DFT results

- Ga₈P₃As₂Sb₃ in Pm, monoclinic: DFT (PBEsol) (remark: doubtful: it includes the strain energy of another functional's geometry) ΔEf -0.22 eV atom⁻¹
- Ba4MgZr5O15 in Cmmm: r2SCAN+rVV10 electron effective mass 0.88 m_0
- AgInPCl in P3m1, +4.5% biaxial strain in the (10-10) plane: PET-OMAD-S+D3(BJ) (machine-learned potential) E_strained − E_unstrained 23.11 meV/atom, direction-averaged in-plane stress σip (positive for tension) 3.345 GPa
- LaB6 in Pm-3m, at 10 GPa: DFT (LDA) calculated VBM–CBM gap 0.00 eV
- Ba₃ZrTi₂O₉ (barium zirconium titanium oxide) in P4mm, tetragonal, +2.4% uniaxial strain parallel to [100]: TPSS calculated direct gap Eg,dir 2.200 eV
- Mg2VO4 in Fd-3m, spins ferromagnetic: hybrid DFT (HSE06) magnetization M 0.14 μB per atom
- ScInAl₂O₆ (scandium indium aluminum oxide) in R3, rhombohedral: SevenNet-l3i5 (machine-learned potential) lowest zone-centre optic mode frequency (negative when imaginary) 167.5 1/cm
- Co₂SiGe in P4/mmm, tetragonal, +2% uniaxial strain parallel to [110]: DFT (PBEsol) cell length a 4.020 Å, lattice parameter c 2.791 Å, D_calc 8.054 g/cm^3, mean NN distance 2.447 Å, smallest first-neighbour distance of cobalt 2.447 Å, longest center-to-vertex distance in the Co coordination polyhedron 2.447 Å
- InGaS2, sheet, -0.5% biaxial strain in its plane: optB86b-vdW E_strained − E_unstrained 0.558 meV/atom, avg. in-plane σ2D (tension > 0) -0.461 N/m
- Ba2SrTi3O9 in Pmm2: SevenNet-l3i5+D3(BJ) (machine-learned potential) (remark: without LO-TO splitting) highest-frequency Γ mode without LO–TO splitting 736 1/cm
- BaSr2MgGe2O8 in P-3m1: PW91 (remark: doubtful: it includes the strain energy of another functional's geometry) ΔEf -2.48 eV atom⁻¹
- MnP-type NiSi in Pnma, orthorhombic, +2% (001) biaxial strain: DFT (PBE) cell length a 5.301 Å, b 3.405 Å, lattice parameter c 5.538 Å, D_calc 5.766 g/cm^3, mean NN distance 2.303 Å, smallest first-neighbour distance of nickel 2.303 Å; vs lab value: NiSi (Pnma): a = 5.18, b = 3.34, c = 5.62 Å (diffraction, on the paper's own axes); unstrained NiSi (Pnma): density = 5.927 g/cm³ (X-ray)
- MnTe (manganese telluride) in P6₃/mmc, hexagonal: DFT (LDA) Fermi velocity averaged over the Fermi surface 2.803 10⁵ m/s, spin polarization ratio near the Fermi energy -25.82 %, maximum site-projected spin moment 1.813 μ_B; vs lab value: MnTe (NiAs type, P63/mmc): ordered moment = 5 μB (for Mn)
- Na₂VO₃ (sodium vanadium oxide) in Cmc2₁, orthorhombic, with the lattice vectors of Na₂SiO₃: r2SCAN0 maximum site-projected spin moment 0.996 μ_B
- VW₂MoS₈ (vanadium tungsten molybdenum sulfide) in P-6m2, hexagonal: DFT (LDA) mean density of states in a window of roughly ±0.4 eV centred on EF 0.207 states/eV per atom, maximum site-projected spin moment 0.002 μ_B
- Sc₂GaAlO₆ (scandium gallium aluminum oxide) in P-6m2, hexagonal, -3.6% (0001) biaxial strain: hybrid DFT (HSE06) calculated VBM–CBM gap 5.22 eV